r²SCAN+SOC predicts that S replacing Se (next to 3 Ba and 3 La) in La2BaSe3 in P-3m1 (sublattice concentration 1/12) has an electronic density of states near the Fermi level (within about 0.4 eV) of 0.452 states/eV per atom. HISS predicts that a 2D sheet of CoC4N2H8O4 in C2/m (1L nanosheet) has a computed bandgap energy of 5.06 eV. HSE06 predicts that a neutral Gd vacancy in KGdPdO3 in C2/m (36-atom cell) has a computed energy gap between occupied and unoccupied states of 0.584 eV and a maximum atom-resolved spin moment of 6.930 Bohr magnetons. PBEsol gives Al substituting for Si (next to 3 Mo, 5 Si and 2 W) in W3MoGe2Si6 in C2/m (1 in 18) an electronic density of states near the Fermi level (within about 0.4 eV) of 0.192 states/eV per atom. r2SCAN gives a (1 1 0) slab of InMgLi2 in Fm-3m (film 9.4 angstroms in thickness) a vacuum work function of 3.64 eV. MS-B86bl gives a (1 0 1) slab of Pb2Lu in I4/mmm (film 3.6 angstroms in thickness) a vacuum work function of 3.84 eV. optB88-vdW predicts that Au replacing Co in delafossite CoPdO2 (sublattice concentration 1/7) (remark: doubtful: it includes the strain energy of another functional's geometry) has an energy of substitution of 5.44 eV. PBEsol gives a (1 0 0) slab of Cd4PbTe5 in Imm2 (film 9.2 angstroms in thickness) a surface energy σ of 0.23 J/m2. GFN1-xTB (tight binding) gives Sc substituting for Mo (site 2 of 2) in WTiMo2S8 in Pmm2 (1 in 4) (remark: doubtful: it relaxed to a cell whose proportions differ from the given one's by over 8%) an electronic density of states near the Fermi level (within about 0.4 eV) of 0.463 states/eV per atom. r2SCAN predicts that the (110) surface of Sc3Te4 in C2/m (7.8 Å film) has an electronic density of states near the Fermi level (within about 0.2 eV) of 0.614 states/eV per atom. PBEsol predicts that the (001) surface of TiWO3 in C2/m (13.3 Å film) has an electronic density of states near the Fermi level (within about 0.2 eV) of 0.562 states/eV per atom. Measurements on undoped ZnTiO3 (R-3) find a band gap of 3.1 eV. PBEsol gives Ag substituting for Zn in LiNbO3-type ZnTiO3 in R3c (12.5% Ag) a computed maximum gap around the Fermi energy of 2.155 eV and a computed energy gap between occupied and unoccupied states of 0.000 eV. PBEsol predicts that Y2CsBr7 in Cmmm has a mean atomic volume of 35.0 A^3/atom. As measured, Rb2SnCl6 (Fm-3m) has an optical gap of 4.42 eV (powder, diffuse reflectance). HISS predicts that vacancy-ordered double perovskite rubidium hexachlorostannate(IV) has a computed bandgap energy of 4.86 eV. MACE-MPA-0 (machine-learned potential) predicts that a (0 1 0) slab of AlPtCa in Pbcm (film 11.3 angstroms in thickness) has a surface energy σ of 1.19 J/m2. HSE06 gives a (0 1 0) slab of KRbSe5 in Cm (film 16.8 angstroms in thickness) a mean distance to the closest neighbouring atom of 2.646 Å, a vertical distance between the film's topmost and bottommost nuclei of 16.69 Å and a minimum distance between any two atoms of 2.327 Å. rev-vdW-DF2 predicts that a 2D sheet of aluminium monotelluride in C2/m (1L nanosheet) has a computed direct band gap of 1.918 eV. SCC-DFTB (tight binding) predicts that substitutional Ag (site 2 of 3) in open-framework elemental silicon (Si24) (sublattice concentration 1/36) (remark: doubtful: the moment doesn't fit the electron count, so bands are partly filled on this k-mesh) has a net spin magnetic moment per cell of 0.539 Bohr magnetons and a maximum atom-resolved spin moment of 0.137 Bohr magnetons. r²SCAN+rVV10 gives Mn replacing Ti (site 2 of 3) in Ga2TaTi3N2 in P3m1 (sublattice concentration 1/12) an energy of substitution of 1.88 eV. HSE06 gives a (1 0 1) slab of Ta3B2 in P4/mbm (film 7.2 angstroms in thickness) a vacuum work function of 3.80 eV. SevenNet-l3i5 (machine-learned potential) predicts that In substituting for Ge in LuCo2Ge2 in I4/mmm (1 in 10) has an energy of substitution of 1.67 eV. r2SCAN predicts that the (001) surface of Fe5Co6Al in Immm (6.0 Å film) has a vacuum work function of 4.94 eV. HSE06 predicts that a (11-20) slab of Sn2Pd3Sc2 in R3m (film 6.8 angstroms in thickness) has a vacuum work function of 4.03 eV. r²SCAN0 predicts that Mo replacing Ta in TaLaNaKO5 in P4/nmm (sublattice concentration 1/4) (remark: doubtful) has a computed maximum gap around the Fermi energy of 3.523 eV.